| Crystal | Symmetry | System | Functional | Remark | Theoretical bandgap [eV] | lab value |
|---|---|---|---|---|---|---|
| Cu7Mn11O24 | P1 | - | r2SCAN+U | - | 0.00 | - |
| MgCdSn2As4 | I-4 | - | HSE06 | - | 0.84 | - |
| BeHgSi2As4 | I-4 | - | HSE06 | - | 1.68 | - |
| HoAgTe2 | P-421m | - | r2SCAN | 4f levels left out | 1.09 | - |
| Er2MgTe4 | Fd-3m | - | HSE06 | 4f levels left out | 1.29 | - |
| BiInTe3 | P21/m | - | r2SCAN+rVV10 | - | 0.44 | - |
| CaZrN2 | R-3m | - | HSE06 | - | 1.40 | - |
| Ba2Sn3S8 | C2/m | - | HSE06 | - | 1.91 | - |
| PtZr8Ge7O32 | C2 | - | HSE06 | - | 3.41 | - |
| Hf4CuGe4 | C2/m | - | r2SCAN | - | 0.00 | - |
| Sr3AsN | Pm-3m | - | r2SCAN+rVV10 | - | 0.73 | - |
| Y6Bi17MoO36 | P1 | - | HSE06 | - | 1.50 | - |
| Cd2Sn2SbAs3 | C2 | start: HSE06 | GW (G0W0@HSE06) | - | 0.18 | - |
| aluminum monoselenide (AlSe) | R-3m | - | HSE06 | - | 1.78 | - |
| CoThCl | R-3m | - | r2SCAN+rVV10 | - | 0.00 | - |
| barium chromate (BaCrO4) | I41/a | - | r2SCAN | - | 2.93 | BaCrO4 (Pnma): optical gap 2.63 eV (at an unstated temperature) |
| AgCd15O8Te8 | C2 | - | r2SCAN | - | 0.09 | - |
| AgSb7Te16F48 | P1 | - | HSE06 | - | 0.99 | - |
| Ag8BiGa7O16 | C2/m | - | r2SCANh | - | 1.98 | - |
| Bi11Sc12AsO48 | C2 | - | r2SCANh | - | 2.45 | - |
| La4PtSi5O18 | P1 | - | r2SCAN | - | 1.33 | - |
| LaPdZn11 | C2/m | - | r2SCAN | - | 0.00 | - |
| CdTeI | C2/m | - | evGW0 | - | 2.29 | - |
| Cu8C | Fm-3m | - | r2SCAN | - | 0.00 | - |